First-principles data

rMS-RPBEl gives HfSi (Cmcm) a density of states within about 0.2 eV of the Fermi level of 0.249 states/eV per atom and a mean Fermi velocity of 5.501 10⁵ m/s. GFN1-xTB (tight binding) predicts that wurtzite AlAs (P63mc) (-1.2% uniaxial strain along [0001]) has a volume of 22 Å³ per atom. Experimentally, unstrained AlAs (F-43m) has a volume of 22.67 Å³/atom (diffraction). GFN1-xTB (tight binding) gives MgTi₂O₄ (Cmcm, orthorhombic) a volume of 9 Å³ per atom. DFT (r2SCAN) predicts that ordered Ba₀.₂₅Sr₀.₅Ca₀.₂₅Se (Cmmm, orthorhombic) (+0.75% biaxial strain parallel to (010)) has a static dielectric constant of 11.